| Crystal | Space group | System | Functional | Remark | Result | experiment |
|---|---|---|---|---|---|---|
| Sr2AlTaO6 | P4/mmm | - | PET-MAD-S 1.6 (machine-learned potential) | - | volume 12 Å^3/atom | - |
| α-rhodium sesquioxide | - | (0001) in-plane biaxial strain of +3% | PET-OMat-S (machine-learned potential) | - | min. optical phonon freq. at Γ (imag. as negative) 176.3 cm-1 | - |
| Ti2W2Cu | Cm | - | EAM (force field) | doubtful: it relaxed to a cell whose proportions differ from the given one's by over 8% | incompressibility 181 GPa | - |
| Fe3Mn6GeSi2 | P-3m1 | - | DFT-PBEsol | - | magnetic moment 0.5 μB/atom | - |
| fluorite-type Al2Cu | Fm-3m | - | DFT-PBEsol | - | elastic constant C44 65.51 GPa; Poisson's ratio (Hill) 0.257; polycrystalline longitudinal sound velocity 6.599 km s⁻¹; shear sound speed (polycrystalline) 3.772 km s⁻¹; Debye temperature from elastic constants 498.5 K | Al2Cu (I4/mcm): Poisson's ratio 0.34 (4.2 K, ultrasonic pulse-echo), Debye temperature 402 K (single crystal, from elastic constants, pulse-echo-overlap elastic constants at 4.2 K) |
| Pb2CoWO6 | C2/m | - | DFT-r2SCAN | - | largest atomic spin magnetic moment 2.690 μB | - |
| orthorhombic potassium tetrathioantimonate | - | (001) in-plane biaxial strain of +1% | MACE-MPA-0 (machine-learned potential) | - | volume 32 Å^3/atom | unstrained K3SbS4 (Cmc21): volume 29.12 Å³/atom (diffraction) |
| wurtzite BP | P63mc | - | PW91 | - | calculated VBM–CBM gap 1.1 eV | BP (zinc blende, F-43m): band gap 2.0 eV |
| ordered Sc0.75Al0.25N | P4/mmm | uniaxially strained by +2.4% along [110] | DFT-PBE | - | volume 11 Å^3/atom | - |
| La2RuAlO6 | R-3 | uniaxially strained by -0.5% along [0001] | SevenNet-l3i5 (machine-learned potential) | - | strain energy Es 0.138 meV/atom; σ (uniaxial, tension positive) -0.733 GPa | - |
| Zn3S2Se | P3m1 | at 3 GPa | Stillinger-Weber (force field) | - | volume 20 Å^3/atom | - |
| InGaPSb | R3m | - | DFT-PBEsol | - | N(E) within ~0.2 eV of EF 0.151 states/eV per atom; average Fermi velocity 3.884 10⁵ m/s | - |
| BiInSeTe2 | - | sheet | DFT-PBE | - | E_vac − E_VBM 5.4 eV | - |
| In2GaSb3 | P3m1 | - | DFT-PBEsol | - | volume 33 Å^3/atom | - |
| Sr2ZrSnO6 | I4/m | - | DFT-PBE | - | conduction-band effective mass 0.50 mₑ | - |
| Ag3Al5 | P4/mmm | - | PET-OMAD-S (machine-learned potential) | - | E_form 0.0 eV/atom | - |